[r2SCAN+U] O17V7Zn (space group C2) (remark: the magnetic order is undecided): largest atomic moment = 0.68 μB, magnetisation = 0.10 T, lead of parallel spins over the best other order = 0.0 meV per magnetic atom
[HSE] Hg2Ta2O7 (space group C2/c): formation energy = -1.98 eV/atom
[optB86b-vdW] IrMg2Si (space group R3m): formation energy = -0.46 eV/atom
[an estimate of Ce³⁺'s light (PBEsol ΔSCF and a learned potential's force constants)] Ba3H12K2Mg2 (space group R-3m): estimated Stokes shift of Ce³⁺ = 0.23 eV, estimated width of each of Ce³⁺'s two emission bands at 300 K = 291 meV
[r²SCAN] Al6Ni3Os2 (space group Immm): net magnetic moment = 0.00 μB/atom
[r²SCAN] C3N3Y2Zr4 (space group P21/m): bulk modulus = 209 GPa
[r²SCAN] BaCaIN (space group R3m): bulk modulus = 45 GPa
[HSE] SeSi6 (space group I-4m2): computed band gap = 0.78 eV
[r²SCAN] NSc3Zr (space group R-3m): formation energy = -0.86 eV/atom
[r2SCAN+rVV10] HgIn2S6Ti (space group I41/amd): shear modulus = 20 GPa, Young's modulus = 55 GPa
[r2SCAN+rVV10] F5H2K3Mn2 (space group Immm): mean electron effective mass = 5.50 m_e
[r²SCAN] CaTaN2 (space group R-3m): shear modulus = 158 GPa, Young's modulus = 381 GPa